{"compound": "NbS5Se3Sn2Ti", "space_group": "Pm", "method": "rev-vdW-DF2", "density of states within about 0.4 eV of the Fermi energy [states/eV per atom]": 0.304}
{"compound": "CrN2Ti", "space_group": "Pm", "system": "lattice fixed to that of CrWN2", "method": "OFR2", "density of states within about 0.4 eV of the Fermi energy [states/eV per atom]": 0.337, "maximum atom-resolved spin moment [μB]": 2.364}
{"compound": "MoNb6Ru", "space_group": "I4/mmm", "system": "sheared by +2.4% between the [110] and [001] axes", "method": "r²SCAN+rVV10", "density of states within about 0.2 eV of the Fermi energy [states/eV per atom]": 0.622}
{"compound": "CoIr2Pt", "space_group": "P4mm", "system": "ferromagnetic alignment", "method": "rVV10", "density of states within about 0.4 eV of the Fermi energy [states/eV per atom]": 1.269, "spin polarization P close to the Fermi level [%]": -15.54, "maximum atom-resolved spin moment [μB]": 1.581}
{"compound": "FLi3O4S", "space_group": "P-43m", "method": "B3LYP", "calculated E_gap [eV]": 8.9}
{"compound": "S2Se2Te2Zr3", "space_group": "P-3m1", "system": "(0001) in-plane biaxial strain of -2%", "method": "LAK", "density of states within about 0.2 eV of the Fermi energy [states/eV per atom]": 0.189}
{"compound": "AlTaO4 (aluminum orthotantalate)", "space_group": "Cmcm", "method": "BLYP", "ΔE_f [eV per atom]": -3.0}
{"compound": "CoCu3Sn4", "space_group": "P-3m1", "method": "BLYP", "density of states within about 0.2 eV of the Fermi energy [states/eV per atom]": 0.418}
{"compound": "Pb2ScTaO6", "space_group": "P4/mmm", "method": "vdW-DF-C09", "remark": "doubtful", "harmonic mean of the directional hole effective masses [m₀]": 0.484}
{"compound": "C30H36Br2N2O4", "space_group": "P-1", "system": "at 0.5 GPa", "method": "r²SCAN+D3(BJ)", "unit-cell edge length b [angstrom]": 8.228, "density ρ [g cm⁻³]": 1.643, "avg. NN distance r_NN [angstrom]": 1.168, "shortest Br–neighbor distance in the first coordination shell [angstrom]": 1.887, "distance from Br to its farthest first-shell neighbor [angstrom]": 1.887, "relative volume change [%]": -3.847, "measured": "C30H36Br2N2O4 (P-1): a = 4.681, b = 8.334, c = 18.206 Å (153 K, X-ray diffraction, on the paper's own axes)"}
{"compound": "PPdRh", "space_group": "P4/nmm", "method": "r²SCAN", "ΔE_f [eV per atom]": -0.7}
{"compound": "C2SiTi", "space_group": "R3m", "method": "rev-vdW-DF2", "density of states within about 0.2 eV of the Fermi energy [states/eV per atom]": 0.412}
{"compound": "S3SeSn2", "space_group": "P-1", "system": "(001) in-plane biaxial strain of -3.6%", "method": "r²SCAN+D3(BJ)", "harmonic mean of the directional hole effective masses [m₀]": 0.588, "E_strained − E_unstrained [meV per atom]": 17.73, "average in-plane stress (tensile positive) [GPa]": -3.494}
{"compound": "Mg2GaAl2", "space_group": "P2/m", "method": "AM05", "remark": "doubtful: it includes the strain energy of another functional's geometry", "ΔE_f [eV per atom]": 0.0}
{"compound": "Sr2RhZn", "space_group": "Amm2", "method": "SevenNet-l3i5 (machine-learned potential)", "ΔE_f [eV per atom]": -0.3}
{"compound": "C3H20N4O10", "space_group": "Fmm2", "system": "P = 1 GPa", "method": "HSE06+D3(BJ)", "electron band mass [m₀]": 0.64}
{"compound": "stibnite Sb2S3", "space_group": "Pnma", "system": "-1.5% uniaxial strain along [001]", "method": "r²SCAN+D3(BJ)", "distance from Sb to its farthest first-shell neighbor [angstrom]": 2.843, "average transverse strain [%]": 0.384}
{"compound": "Al7NiPt4Rh2", "space_group": "C2/m", "method": "HSE", "mean atomic volume [Å^3/atom]": 14}
{"compound": "TiMoCo6", "space_group": "P-6m2", "system": "-3% biaxial strain in the (0001) plane, other dimensions held", "method": "SCAN", "density of states within about 0.2 eV of the Fermi energy [states/eV per atom]": 0.676}
{"compound": "Si4V", "space_group": "Im-3m", "method": "MACE-MPA-0 (machine-learned potential)", "mean atomic volume [Å^3/atom]": 16}
{"compound": "CoFe5Ni3Pt", "space_group": "P4mm", "system": "(001) in-plane biaxial strain of +1.6%", "method": "MGGAC", "net magnetization [μB per atom]": 1.9}
{"compound": "Mg2Nb3O8", "space_group": "C2/m", "method": "WC", "remark": "doubtful: a missing or small moment may come from starting with too little spin, or none", "density of states within about 0.4 eV of the Fermi energy [states/eV per atom]": 0.293}
{"compound": "Si2Sr3Zn4", "space_group": "C2/m", "method": "WC", "mean atomic volume [Å^3/atom]": 23}
{"compound": "La2Pd3Au4", "space_group": "Fmmm", "method": "r²SCAN", "mean atomic volume [Å^3/atom]": 20}
{"compound": "wurtzite indium monoarsenide", "system": "uniaxial [0001] strain of +3%", "method": "HSE", "calculated direct band gap [eV]": 0.276, "measured": "InAs (wurtzite, P63mc): band gap = 0.48 eV (nanostructure, 10 K, polarized photocurrent spectroscopy)"}
{"compound": "CaCrF6", "space_group": "Fm-3m", "method": "GGA-PBEsol", "density of states within about 0.2 eV of the Fermi energy [states/eV per atom]": 0.926, "spin polarization P close to the Fermi level [%]": 100, "maximum atom-resolved spin moment [μB]": 1.887}
{"compound": "Zn2Si2AsP2Sb", "space_group": "P1", "method": "r²SCAN", "ΔE_f [eV per atom]": -0.2}
{"compound": "AgNi2Sn2", "space_group": "P3m1", "method": "PET-OMat-S (machine-learned potential)", "second-order elastic constant C44 [GPa]": 40.44, "ν_H": 0.334, "speed of sound (longitudinal, polycrystalline) [km/s]": 4.260, "polycrystalline shear wave velocity [km/s]": 2.125, "Debye temperature Θ_D from the average sound velocity [K]": 274.0}
{"compound": "Co2Gd3Zn", "space_group": "P4/mmm", "system": "lattice fixed to that of Lu3Co2Zn", "method": "PET-OMat-S (machine-learned potential)", "bulk modulus K [GPa]": 97}
{"compound": "Nb3Si2", "space_group": "P4/mbm", "method": "GGA-PBEsol", "density of states within about 0.2 eV of the Fermi energy [states/eV per atom]": 0.698}
{"compound": "C2PbTi", "space_group": "P3m1", "method": "r²SCAN+rVV10", "mean atomic volume [Å^3/atom]": 17}
{"compound": "AlLaNi", "space_group": "C2/m", "system": "sheared by +1.12% between the [010] and [100] axes", "method": "GGA-PBEsol", "density of states within about 0.2 eV of the Fermi energy [states/eV per atom]": 0.494, "E_strained − E_unstrained [meV per atom]": 0.436, "shear stress component [GPa]": 0.621}